Compound  Space group  Case  Theory  Result  measured
WGeSi  I4mm  Al(Si) defect, 1/9 substitution  GGA-PBEsol  unit cell dimension a 3.259 angstrom; cell length c 8.043 angstrom; average bond length at the dopant site (10 nearest neighbors) 2.684 angstrom; volume change per atom 0.499 %  -
Li2AuGa  F-43m  -  r²SCAN  unit cell dimension a 6.164 angstrom; ρ_calc 7.957 g/cc; average nearest-neighbor distance 2.669 angstrom; closest atom–atom distance 2.669 angstrom  a = 6.188 Å (diffraction)